First-principles data

orthorhombic V<sub>2</sub>Al (Fmmm)
functional: r2SCAN
remark: the magnetic order is undecided
largest local moment: 0.52 Bohr magnetons
magnetisation μ<sub>0M</sub>: 0.00 T
abs((N_↑ − N_↓)/(N_↑ + N_↓)) at E<sub>F</sub>: 0.00 %
FM stabilisation energy against the most favourable competing order: -1 meV per magnetic atom

kingstonite (Rh<sub>3</sub>S<sub>4</sub>) (C2/m)
functional: r2SCAN
shear modulus: 80 GPa
Young's modulus E: 206 GPa

triclinic Ag<sub>2</sub>CuPO<sub>4</sub> (P1), Ni incorporated on the Cu sublattice
functional: r2SCAN, against HSE06's band edges
defect donor level below the conduction band edge: 0.30 eV
deepest defect level measured from the nearest band edge: 0.30 eV
defect capture barrier E<sub>b</sub> (classical): 0.21 eV
E<sub>peak</sub> of the acceptor emission: 0.71 eV

tetragonal Cd<sub>2</sub>GeSiAs<sub>4</sub> (I-4)
functional: HSE06
valence band complexity factor N<sub>v</sub>*K* from HSE06: 1.1
HSE06 hole effective mass along the lightest direction: 0.16 m_e
maximum effective mass of holes over all directions with the HSE06 hybrid functional: 0.42 m_e
smallest HSE06-calculated vertical energy distance from the hole band to the next band near the VB edge: 0.18 eV
assured p-type complexity factor at the HSE06 level: 1.1
assured hole density-of-states effective mass (HSE06): 0.29 m_e

monoclinic Ta<sub>4</sub>CN (C2/m), (40-1) surface
functional: r2SCAN
work function: 3.8 eV

spinel ZnCr<sub>2</sub>S<sub>4</sub> (Fd-3m)
functional: r2SCAN
largest local moment: 2.77 Bohr magnetons
magnetisation μ<sub>0M</sub>: 0.56 T
FM stabilisation energy against the most favourable competing order: 1 meV per magnetic atom
measured: saturation moment per atom = 0.8571 μB (single crystal, in a saturating field, 1.5 K, pulsed-field magnetisation)

Nb6RhAu (Pm-3), (210) surface
functional: PBEsol
surface energy γ: 2.6 J m-2

Ba3Bi2Se6 (C2/m)
functional: r2SCAN+rVV10
bulk modulus K: 44 GPa

tetragonal HfNbN<sub>2</sub> (P4/mmm), (110) surface
functional: r2SCAN
work function: 2.6 eV

tetragonal InAlSb<sub>2</sub> (P-4m2), neutral vacant Al site
functional: r2SCAN+rVV10
total magnetic moment change ΔM upon vacancy formation: 0.00 Bohr magnetons

monoclinic Cu<sub>2</sub>GeO<sub>3</sub> (Cc), Al incorporated on the Ge sublattice
functional: the study of a defect (r2SCAN, against HSE06's band edges, with one trapped carrier's self-interaction removed)
defect formation energy at mid-gap under the most favorable growth conditions: -0.04 eV

Ti5Te8 (C2/m)
functional: r2SCAN
largest local moment: 0.70 Bohr magnetons
magnetisation μ<sub>0M</sub>: 0.00 T
abs((N_↑ − N_↓)/(N_↑ + N_↓)) at E<sub>F</sub>: 0.00 %
FM stabilisation energy against the most favourable competing order: -6 meV per magnetic atom

tetragonal CaCdW<sub>2</sub>O<sub>8</sub> (I-4)
functional: r2SCAN
average surface energy γ<sub>avg</sub> of the Wulff particle: 0.63 J m-2
proportion of the equilibrium particle surface occupied by the dominant facet type: 36 %
flatness of the equilibrium crystal shape: 1.14
particle elongation (Gibbs–Wulff construction): 1
sphericity Ψ of the equilibrium particle shape: 0.943
nanoparticle formation energy (size 5 nm): -2.397 eV/atom

RbLuZnSe3 (Cmcm)
functional: HSE06
theoretical min. direct gap: 3.13 eV
theoretical band gap including spin-orbit coupling: 3.01 eV

monoclinic PbBi<sub>4</sub>S<sub>7</sub> (C2/m)
functional: r2SCAN
mass per unit volume: 6.55 g/cc
cohesion energy: 3.16 eV/atom
measured: PbBi4S7 (orthorhombic): density = 6.97 g/cm³

monoclinic Sc<sub>4</sub>V<sub>23</sub>FeGe<sub>24</sub> (C2)
functional: PBEsol
mass per unit volume: 6.88 g/cc
decomposition energy (negative if stable): 7 meV atom⁻¹
DOS at E<sub>F</sub>: 0.31 per eV per atom